At the the study of doping limits (r2SCAN, against HSE06's band edges) level, Ba2P2S6 in P21/c shows an n-type Fermi-level limit below EC of 0.99 eV.

At the r2SCAN+rVV10 level, Cd2 Cu1 In1 S4 in I-42m shows a computed band gap of 0.61 eV.

According to r2SCAN, an Al2 Fe3 Th1(20-21) slab in P6/mmm has an E_vac − EF of 3.83 eV.

According to r2SCAN, VFe4Co in P4/mmm has a volumetric mass density of 7.80 g cm⁻³, a signed distance to the hull of all other phases (positive above) of 20 meV per atom, an energy of cohesion of 4.80 eV/atom and a N(EF) of 0.50 per eV per atom.

According to r2SCAN+rVV10, a Cl5 Cu1 K2(211) slab in I4mm (remark: may be polar) has an E_surf of 0.32 J m⁻².

At the r2SCAN level, Be2 Nb2 Ta1 in P4/mbm (face: (0 0 1)) shows an E_surf of the energetically most favourable (001) termination of 2.53 J m⁻² and a Φ_(001) (most stable termination) of 3.80 eV.

According to derived from the study of a defect (r2SCAN, against HSE06's band edges), and from the study of self-trapping (r2SCAN, with the carrier's self-interaction removed), K2 O3 Zn2 in P21/c has a reaction energy for replacement of a hole by a proton of -0.97 eV.

At the r2SCAN level, a Cu2 S2 Se2 Sn1 Zn1(100) slab in Fmm2 shows a r²SCAN ΔE_ads(H) of 0.28 eV, a r²SCAN ΔE_ads(Cl) of -0.98 eV and a r²SCAN adsorption energy difference ΔE_H* − ΔE_Cl* of 1.26 eV.

According to r2SCAN, Ce2 Os1 Si1 in R3m has a ΔEf of -0.52 eV/atom.

At the r2SCAN+rVV10 level, strontium indium sulfide in Pnma shows a shear modulus G of 35 GPa and an elastic modulus of 90 GPa.

According to HSEsol, Cd7 Se4 Sn1 Te12 Zn8 in P1 has an atomic volume of 29.6 Å^3/atom.

At the r2SCAN level, the (112) surface of Bi2O2Se in I4/mmm shows an E_surf of 0.47 J m⁻².

According to HSE06, As1 Cu1 In2 Te2 in Cc has a computed direct band gap of 0.70 eV and a computed band gap in the presence of spin-orbit coupling of 0.53 eV.

At the r2SCAN level, hexaindium heptasulfide in P21/m shows a shear modulus G of 22 GPa and an elastic modulus of 57 GPa.

At the DD-r2SCANH with spin-orbit coupling level, strontium scandate in Cmcm shows an offset of the lowest direct gap above the band gap computed with DD-r²SCANH of 0.11 eV.

According to r2SCAN, a Si2 Ta1 Zr3(110) slab in Fmm2 has an E_vac − EF of 3.43 eV.

At the HSE06 level, Cu2HgSnS4 in I-42m shows a magnetic moment of 0.00 Bohr magnetons per atom.

In the lab, InBO3 (R-3c) shows a band gap of 5.4 eV (powder). According to r2SCANh, calcite-type indium borate has a computed band gap of 4.57 eV.

According to r2SCAN+rVV10, Ca1 In2 Te4 in R-3m (non-spin-polarized) has a ΔEf of -0.76 eV/atom.

At the r2SCAN level, VGa in P4/mmm shows a magnetic moment of 0.00 Bohr magnetons per atom.

At the r2SCAN level, an Au9 Ge2 N1 O11(11-1) slab in P1 shows an E_surf of 0.16 J m⁻².

According to r2SCAN+rVV10, Ge1 Nb1 Te6 in C2/m has an E_exf of 22.37 meV/Å^2.

According to r2SCAN, the (10-11) surface of ErNb2Fe9 in R-3m has an E_surf of 2.39 J m⁻².

At the r2SCAN level, Bi1 Fe15 Ti16 in Fm-3m shows a ΔEf of -0.18 eV/atom.

According to r2SCAN+rVV10, In1 K1 Sb4 in Pnma has a volumetric mass density of 5.10 g cm⁻³, a signed distance to the hull of all other phases (positive above) of -6 meV per atom and an energy of cohesion of 2.75 eV/atom.

At the DD-r2SCANH with spin-orbit coupling level, Cu1 Hf2 Se5 Tl1 in Cmcm shows a computed band gap of 1.37 eV.

At the RPBE level, the (110) surface of Fe3Si in Fm-3m shows an E_ads(H) from RPBE of -0.68 eV, a ΔE_CH3* (RPBE) of 0.49 eV and a DFT-RPBE adsorption energy of atomic hydrogen minus that of CH3 of -1.18 eV.

At the r2SCAN level, an Ag1 N1 Sc3(101) slab in Imma shows an E_surf of 1.43 J m⁻².

At the r2SCAN level, a Cu2 Mn1 Te3(001) slab in Pmmn (slab: large) shows a r²SCAN ΔE_ads(F) of 0.35 eV.

At the r2SCAN level, Li2SrMg10 in Fmmm shows a computed band gap of 0.00 eV.

According to r2SCAN+U, Ba7 Cu24 O32 Sr1 in Fmmm has a ΔEf of -1.36 eV/atom.

At the derived from a search for surface states (r2SCAN) level, dicalcium silicate in Fd-3m shows a fraction of the bulk semilocal band gap retained at the surface of 95 %.